Simulation summary

crystal, symmetry, case, method, remark, result, observed
InNbO4, Cmmm, -, DFT-PBEsol, -, electron effective mass 0.63 m_0, -
Cd2 Mg1 S2 Se2 Zn1, Fmm2, -1.6% strain applied along the [010] axis, DFT-PBE, -, atomic volume 25.4 Å3/atom, -
Ga1 N2 Sc1, R-3m, -1% (0001) biaxial strain, DFT-PBE, without LO-TO splitting, highest-frequency Γ mode without LO–TO splitting 632 cm⁻¹, -
Lu1 O7 Sc1 Si2, C2, -3% (001) biaxial strain, DFT-PBEsol, -, atomic volume 11.5 Å3/atom, -
Cu4 Nb5 Si4, I4/m, "+1% (001) biaxial strain, out-of-plane dimension fixed", MACE-MPA-0 (machine-learned potential), -, energy difference ΔE with respect to the unstrained lattice 3.455 meV per atom; mean in-plane stress σ∥ (positive = tensile) 3.743 GPa, -
hafnium dioxide, -, 2D slab, DFT-PBEsol, without LO-TO splitting, highest-frequency Γ mode without LO–TO splitting 553 cm⁻¹, -
TiRu2Cu, P4/mmm, -, PET-MAD-S 1.6 (machine-learned potential), -, enthalpy of formation -0.18 eV/atom, -
hcp Cu, P63/mmc, -2.4% biaxial strain in the (11-20) plane, DFT-PBE, -, atomic volume 11.6 Å3/atom, unstrained Cu (Fm-3m): volume 11.83 Å³/atom (diffraction)
YFe3AlSi, P63/mmc, -, MACE-MPA-0 (machine-learned potential), -, G_VRH 81.66 GPa; E_VRH 200.5 GPa; second-order elastic constant C11 223.9 GPa; second-order elastic constant C12 82.62 GPa; second-order elastic constant C13 63.78 GPa; second-order elastic constant C33 236.7 GPa, -
barium titanium oxide, C2221, +1.5% strain applied along the [001] axis, DFT-r2SCAN, -, calculated band-gap energy 2.66 eV, unstrained BaTiO3 (P4mm): band gap 3.2 eV
C1 Hf2 N2 V1, Immm, -2.4% (001) biaxial strain, DFT-PBE, doubtful, maximum first-shell bond length around nitrogen 2.276 Å; strain perpendicular to the (001) plane 1.892 %, -
mercuric telluride, P63/mmc, -, DFT-PBE, -, mean magnitude of the group velocity on the Fermi surface 2.533 10⁵ m/s; relative total energy (P3221 phase taken as zero) 84.34 meV per atom, -
Bi1 Ni1 Y1, F-43m, with the lattice vectors of YPtBi, DFT-PBEsol, -, Poisson's ratio (Hill) 0.222; vL (polycrystal) 3.490 km s⁻¹; aggregate shear-wave velocity VS 2.087 km s⁻¹; elastic-constant Debye temperature TD 236.8 K, -
trigonal Te, P3121, -, CHGNet 0.3.0 (machine-learned potential), doubtful: it relaxed to a cell whose proportions differ from the given one's by over 8%, bulk modulus K 19 GPa, "bulk modulus 23 GPa (298 K, isothermal)"
InGaPAs, P3m1, +2.4% biaxial strain in the (0001) plane, DFT-PBEsol, -, energy difference ΔE with respect to the unstrained lattice 11.26 meV per atom; mean in-plane stress σ∥ (positive = tensile) 3.061 GPa, -
K1 Se2 Ti1, R3m, -, DFT (LDA), -, electronic DOS in a window of about ±0.2 eV centered on the Fermi energy 0.790 states/eV per atom; mean magnitude of the group velocity on the Fermi surface 2.428 10⁵ m/s; largest atomic spin magnetic moment 0.000 Bohr magnetons, -
wurtzite BeO, P63mc, "+1.6% uniaxial strain along [0001], other dimensions held", DFT-PBEsol, -, mean nearest-neighbour distance 1.651 Å; shortest O–X distance (X in the first shell) 1.651 Å; maximum first-shell bond length around oxygen 1.674 Å, -
Zr2TiNiSi4, Pm, -1% biaxial strain in the (010) plane, DFT-PBEsol, -, cell length a 5.008 Å; unit-cell edge length b 3.703 Å; cell length c 6.760 Å; density 5.405 g cm⁻³; mean nearest-neighbour distance 2.428 Å; shortest Ti–X distance (X in the first shell) 2.531 Å, -
In1 N5 Sc2 Y2, I4mm, -, DFT-PBE, -, calculated minimum direct band gap 0.331 eV, -
Cr1 F6 K1 Mn1, Imma, -, PBE+U, -, largest atomic spin magnetic moment 4.670 Bohr magnetons, -
Bi1 Na1 O6 Zr2, R3, +2% (10-10) biaxial strain, DFT-r2SCAN, -, lowest zone-center optical phonon frequency (negative if imaginary) 95.04 cm⁻¹; average high-frequency dielectric constant 4.684; mean long-wavelength refractive index 2.164, -
Br1 F2 N1 Y2, P-6m2, external pressure of 1.5 GPa, DFT (LDA), -, volumetric strain -1.535 %, -
Cu2InAlO4, P-3m1, +1.2% uniaxial strain along [1-100], DFT-PBE, -, lowest zone-center optical phonon frequency (negative if imaginary) 51.81 cm⁻¹, -
Al1 Ga1 In1 P3, Cm, external pressure of 2 GPa, DFT-PBE, -, total (electronic + ionic) dielectric constant 12.3, -